First-principles data

crystal  symmetry  case  expt.  functional  remark  result
monoclinic Li2ZrO3(010) surface  -  13.6 Å thick film  bulk Li2ZrO3 (C2/c): smallest direct gap 5.5 eV (powder, UV-vis diffuse reflectance)  HSE06@PBE  -  calculated direct gap Eg,dir 4.908 eV
BiSb3Se3Te3  Pm, No. 6  nanosheet, 3-layer-thick film  -  PBE+D3  doubtful: it includes the strain energy of another functional's geometry  cleavage energy 0.43 J m⁻²